First-principles data

* MoP2 [Cmc21], Zr substituting for Mo, 1 in 12: r2SCAN+D3(BJ)-ATM energy of substitution -0.4 eV
* SnGe<sub>5</sub> [P3m1, #156], neutral missing Ge atom (site 3 of 10), 48-atom supercell, Sn-rich conditions: HSE (remark: doubtful: it includes the strain energy of another functional's geometry) E<sub>f</sub> 1.6 eV
* InScSr, (100)-oriented film, approximately 7 Å thick, indexed in the ordered unit cell, with Sn on the outermost In sites: GGA-PBEsol density of states within about 0.2 eV of the Fermi energy 1.080 states/eV per atom
* 2H-GaAs, substitutional Bi impurity at the Ga site, sublattice concentration 1/18: SevenNet-l3i5 (machine-learned potential) energy of substitution 1.4 eV
* BaCaAsP [P3m1]: GGA-PBEsol V/N 29 A^3/atom
* ZnCaSi(11-20) slab [P6<sub>3</sub>/mmc, #194], 10.4 Å thick: r²SCAN surface formation energy 1.2 J m⁻²
* Ca2Pd3Sb2 [C2/m], (100) surface, 14.9 Å film: HISS (remark: doubtful: it includes the strain energy of another functional's geometry) surface formation energy 0.8 J m⁻²
* AlZn<sub>7</sub> [P-6m2, #187], substitutional Hg impurity at the Zn site (site 3 of 3), sublattice concentration 1/21: r²SCAN (remark: doubtful: the k-mesh, or the interpolation on it, may be too coarse) a-axis lattice constant 5.130 Å, length of lattice vector c 5.542 Å, average distance from the impurity site to the 12 nearest atoms 2.986 Å, relative change in volume per atom 7.966 %
* ordered ZrTa<sub>2</sub>MoSi<sub>0.5</sub>Ge<sub>1.5</sub> [C2, #5]: r²SCAN density of states within about 0.4 eV of the Fermi energy 0.650 states/eV per atom, E<sub>mix</sub> (ref. ZrTa<sub>2</sub>MoSi<sub>2</sub> and ZrTa<sub>2</sub>MoGe<sub>2</sub>, both Fmm2) 0.809 meV atom⁻¹
* HfSe3, sheet: HSE computed maximum bandgap in the neighbourhood of the Fermi energy 1.252 eV, computed highest occupied to lowest unoccupied eigenvalue gap 1.252 eV
* PdIrCa<sub>3</sub>Sr<sub>2</sub> [P-1, #2]: r2SCAN+D3(BJ)+SOC density of states within about 0.4 eV of the Fermi energy 0.472 states/eV per atom
* In2MnZr2S6 [C2/m]: r2SCAN+rVV10 (remark: not the ground state; doubtful) average electron effective mass 0.65 m0
* InFe<sub>4</sub>Zr<sub>3</sub> [C2/m, #12]: PET-OMat-S (machine-learned potential) V/N 16 A^3/atom
* ZnAs2 [I4122], neutral H interstitial, 24-atom cell: r²SCAN largest atomic shift in the host crystal 0.451 Å
* HgPb<sub>2</sub>F<sub>6</sub>(110) slab [Immm, #71], 10.0 Å thick: r²SCAN surface formation energy 0.2 J m⁻²
* GaSb, (100)-oriented film, around 14 angstroms thick, outermost antimony swapped out for bismuth: HSE (remark: doubtful) WF 4.2 eV
* SiSe<sub>2</sub> [P-4m2, #115]: rVV10 V/N 25 A^3/atom; vs expt.: SiSe2 (Ibam): volume 28.28 Å³/atom (diffraction)
* Ta15W [Pm-3m]: GGA-PBEsol density of states within about 0.4 eV of the Fermi energy 1.221 states/eV per atom
* Zn<sub>2</sub>Pd<sub>8</sub>P [P4/mmm, #123], neutral Pd-on-Zn antisite defect, 44-atom supercell: HSE12 density of states within about 0.4 eV of the Fermi energy 0.316 states/eV per atom
* LaGaSbBi [C222<sub>1</sub>, #20], substitutional Te impurity at the Sb site, 25% Te doping: HSE computed highest occupied to lowest unoccupied eigenvalue gap 0.000 eV
* scheelite-type WCaO<sub>4</sub>, substitutional Sr impurity at the Ca site, 12.5% Sr doping: BEEF-vdW computed maximum bandgap in the neighbourhood of the Fermi energy 4.119 eV, computed highest occupied to lowest unoccupied eigenvalue gap 4.119 eV
* SnIrMnTi(110) slab [F-43m, #216], 8.7 Å thick: r2SCAN+rVV10 (remark: doubtful) WF 4.4 eV
* GaAl2N3 [Cc]: r²SCAN ΔE<sub>f</sub> -1.3 eV atom⁻¹
* Mn2AuN [R-3m], (11-20) surface, 5.7 Å film: r²SCAN density of states within about 0.2 eV of the Fermi energy 0.564 states/eV per atom, electron spin polarization in an energy window around E<sub>F</sub> -9.42 %, highest spin moment of any atom 3.526 μ_B